DFT results

formula  space group  observed  theory  remark  result
gamma′-Co₄N  -  a = 3.738 Å  GGA-PBEsol  -  lattice constant a 3.669 Å; crystallographic density Dx 8.394 g/cm³; average nearest-neighbor distance ⟨dNN⟩ 1.987 Å; distance from nitrogen to the closest atom in its first coordination shell 1.835 Å; longest N–X distance (X = first-shell neighbor) 1.835 Å
Li3NpSe4  Fmmm  -  SevenNet-l3i5 (machine-learned potential)  -  volume per atom 21.2 A^3/atom
RhSr₂CdO₅  Immm  -  OFR2  doubtful: it includes the strain energy of another functional's geometry  heat of formation -1.70 eV atom⁻¹
ZrCuN₂  P3m1  -  HSE  -  lowest zone-center optical phonon frequency (negative if imaginary) 80.14 cm^-1